* Al2Y (Fd-3m): DFT (PBEsol) (remark: not checked against measurements) electron-phonon coupling constant λ 0.395, transport EPC constant λtr 0.409, logarithmic average phonon frequency ω_log 21.4 meV
* B1 niobium carbide: RPBE (remark: not checked against measurements) electron-phonon coupling constant λ 0.922, transport EPC constant λtr 1.23, logarithmic average phonon frequency ω_log 24.9 meV [experiment: electron–phonon coupling constant = 0.6 (rock salt, powder, by McMillan's formula, specific heat and Tc with McMillan formula)]